ZnSiO3 (R3c); GGA-PBEsol; mean atomic volume 8.4 Å^3/atom; vs experiment: ZnSiO3 (C2/c): volume 11.05 Å³/atom (diffraction)
ScGaBN3 (Cm); GGA-PBEsol; mean atomic volume 10.1 Å^3/atom
NiAl (R-3m); GGA-PBE; mean atomic volume 12.6 Å^3/atom; vs experiment: NiAl (Pm-3m): volume 11.96 Å³/atom (diffraction)
Ag3In3Bi2 (Pm), +1% biaxial strain in the (001) plane; GGA-PBEsol; mean atomic volume 23.6 Å^3/atom
Sc3AlN4 (Cmmm); RPBE; mean atomic volume 11.0 Å^3/atom
1T-SnSSe, P3m1 order with 50% unlike pairs; PET-OMat-S+D3(BJ) (machine-learned potential); mean atomic volume 24.2 Å^3/atom
CSi7 (Cm), -1.5% biaxial strain in the (001) plane; PET-OMat-S (machine-learned potential); mean atomic volume 17.2 Å^3/atom
KFeTi2O6 (P4/mmm); PET-OMat-S (machine-learned potential); mean atomic volume 11.8 Å^3/atom